Calculated properties

filled skutterudite Fe4LaSb12
functional: PBE
vL: 4.58 km s⁻¹
transverse acoustic velocity: 2.70 km s⁻¹
θ_Debye: 313 K
experimental value: longitudinal speed of sound = 4.6 km/s (skutterudite, 298 K, 99% dense), transverse speed of sound = 2.71 km/s (skutterudite, 298 K, 99% dense), Debye temperature = 305 K

hexagonal InTbO3 (P63cm)
functional: LDA
ΔEf: -2.89 eV atom⁻¹

CaSiN2 (Pbca)
functional: PBE
lattice constant a: 5.164 angstrom
unit-cell parameter b: 10.275 angstrom
c-axis lattice parameter: 14.858 angstrom
experimental value: a = 5.123, b = 10.207, c = 14.823 Å (150 K, X-ray diffraction, on the paper's own axes)

CuSiO3·H2O dioptase
functional: LAK
ΔEf: -1.76 eV atom⁻¹
experimental value: formation enthalpy = -324.8 kcal/mol for CuSiO3(H2O) (dioptase)